Calculated properties

rev-vdW-DF2 predicts that the (001) surface of γ-TiCu (No. 129) (thickness t = 5.8 Å) has an E_vac − EF of 3.83 eV.
PET-MAD-S 1.6 (machine-learned potential) gives HgTe (F-43m) a Voigt–Reuss–Hill shear modulus of 8.89 GPa, a modulus of elasticity (Hill average) of 24.74 GPa, a stiffness matrix element C11 of 43.14 GPa, a stiffness matrix element C12 of 35.24 GPa, a stiffness matrix element C44 of 15.18 GPa and a Poisson's ratio (Hill) of 0.391. In the lab, it shows a shear modulus of 14.7 GPa, a Young's modulus of 39.4 GPa (290 K, Hill average from single-crystal stiffnesses), a C11 of 54.8 GPa (zincblende, 290 K), a C12 of 38.1 GPa (zincblende, 290 K), a C44 of 21.16 GPa (single crystal, 290 K, ultrasonic) and a Poisson's ratio of 0.35 (290 K, Hill average from single-crystal stiffnesses).